Simulation summary

calcium titanate-type magnesium aluminum oxide by r2SCAN -> static dielectric constant κ 14.1 [lab value: MgAl2O4 (Fd-3m): static permittivity 7.9 (polycrystal, 96.6% dense, 295 K, Hakki-Coleman microwave resonator)]
MgCd₂Zn₃Se₆ [#25] by PBEsol (remark: doubtful) -> static dielectric constant κ 10.2
FrNaHgS₂ [#119] by r2SCAN (remark: doubtful) -> static dielectric constant κ 14.5
alpha-ZnP2 [P43212], +1.5% shear strain between [001] and [100] by r2SCAN -> static dielectric constant κ 9.9 [lab value: unstrained ZnP2 (P21/c): static permittivity 9.3 (along c)]
PbGe₂Te₃ [#8], (001) plane strained biaxially by -2% by PBEsol (remark: doubtful) -> static dielectric constant κ 150.5
MoW2N6 [C222] by PBEsol (remark: doubtful) -> static dielectric constant κ 29.9
BeZn₄SeTe₄ [#44], (100) plane strained biaxially by +1.5% by PBEsol (remark: doubtful) -> static dielectric constant κ 11.1
SrCaMgAsBi [Cmc21] by PBEsol (remark: doubtful) -> static dielectric constant κ 17.8
cubic diamond (carbon), (110) in-plane biaxial strain of +3%, no out-of-plane cell relaxation by r2SCAN -> static dielectric constant κ 5.9 [lab value: unstrained C (cubic, Fd-3m): static permittivity 5.7]
bismuth orthotantalate [#15] by r2SCAN -> static dielectric constant κ 56.3 [lab value: BiTaO4 (phase not stated): static permittivity 43.5 (ceramic, microwave frequency)]
calcium thioaluminate [#111] by PBEsol -> static dielectric constant κ 7.5
ZnAlAsS [R3m], +1% biaxial strain in the (10-10) plane by PBEsol (remark: doubtful) -> static dielectric constant κ 10.8